BiSc3Ti5O16 (C2/m) was studied in DD-r²SCANH with spin-orbit coupling, where its excess of the least direct gap over the band gap by DD-r2SCANH equals 0.39 eV.
Within r²SCAN+rVV10, wurtzite CdS is found to have a mean surface energy of the equilibrium shape of 0.63 J/m² and a flatness of the equilibrium shape of 1.
orthorhombic LiZn2O2(OH) (Cmc2_1) was studied in HSE06, where its theoretical least direct gap equals 3.42 eV.
Within r²SCAN, harmonic, LiBeVO4 (I-4) is found to have a lowest optical phonon at Γ (negative if imaginary) by r2SCAN of 228 cm⁻¹, a highest phonon at Γ without the LO shift by r2SCAN of 890 cm⁻¹, a lowest phonon among the waves that double the cell (negative if imaginary) by r2SCAN of 83 cm⁻¹, a most imaginary phonon (negative, or 0 if there is none) by r2SCAN of 0 cm⁻¹, a top of the phonon spectrum by r2SCAN of 985 cm⁻¹ and a mean phonon frequency by r2SCAN of 470 cm⁻¹.
AgAl3P2S2 (Pmc21) was studied in r2SCAN, where its shear modulus equals 29 GPa and its Young's modulus equals 78 GPa.
orthorhombic SrPoO3 (Pnma) was studied in r2SCAN, where its net moment equals 0.0 μB per atom.
hexagonal W3Au2C2 (P6_3/mmc) was studied in r2SCAN, where its net moment equals 0.0 μB per atom.
NiSe (R3m) was studied in r2SCAN, where its volume equals 16 Å³ per atom. Experiment gives NiSe (P63/mmc) a volume of 15.55 Å³/atom (diffraction).
monoclinic Ba32Y15CuO48F16 (Cm) was studied in HSE06, where its theoretical band gap with spin-orbit coupling equals 1.98 eV.
orthorhombic ZrSi (Immm) was studied in r2SCAN, where its mean surface energy of the equilibrium shape equals 1.34 J/m², its share of the equilibrium shape on its main form of face equals 40 %, its flatness of the equilibrium shape equals 1.47, its elongation of the equilibrium shape equals 1.03, its sphericity of the equilibrium shape equals 0.84 and its formation energy of a 5 nm particle equals -0.719 eV per atom.
CaMgSi2O6 diopside was studied in r²SCAN+U, scaled to measurement, where its energy of Mn²⁺'s emission from r2SCAN+U equals 1.81 eV.
hexagonal Hf5Be2C4 (P6_3/mmc) was studied in r2SCAN, where its bulk modulus equals 205 GPa.
Within r²SCAN+rVV10, cubic CaLaN (F-43m) is found to have an energy of formation of -0.9 eV per atom.
rhombohedral BaMg2Bi2 (R-3m) was studied in HSE06+D3, where its energy of formation equals -0.7 eV per atom.
Within HSEsol, cubic Mg12Zn3GeSe16 (I-43m) is found to have a volume of 25 Å³ per atom.
Pb3BiIr4O14 (C2/m) was studied in r2SCAN, where its volume equals 13 Å³ per atom.
Within r2SCAN, the (111) surface of TiW2B4 (P42/mmc) is found to have a surface energy of 2.7 J/m².
monoclinic ZrW2O8 (C2) was studied in r²SCAN+rVV10, where its shear modulus equals 59 GPa and its Young's modulus equals 144 GPa.
Within r2SCAN, tetragonal NbN (P4/nmm) is found to have an energy of formation of -1.2 eV per atom. When NbN (phase not stated) is measured, the formation enthalpy is -246.86 kJ/mol (298 K).
Within r²SCAN+rVV10, monoclinic ordered InSb0.25As0.75 (P2_1/m) is found to have a volume of 29 Å³ per atom.
Li4Sr2SbTe2Br (P3m1) was studied in HSE06, where its theoretical least direct gap equals 1.04 eV and its theoretical band gap with spin-orbit coupling equals 0.86 eV.
tetragonal Be4GeN4 (P4_2/nmc) was studied in r2SCAN, where its density equals 3.85 g/cm³, its energy above competing phases equals 63 meV/atom and its cohesive energy equals 5.20 eV/atom.
Within r2SCAN, tetragonal Ru4Ta5O18 (P4_2/mnm) is found to have a volume of 11 Å³ per atom.
Within HSE06, Nb2WMo2O14 (C2/c) is found to have a theoretical band gap of 3.3 eV.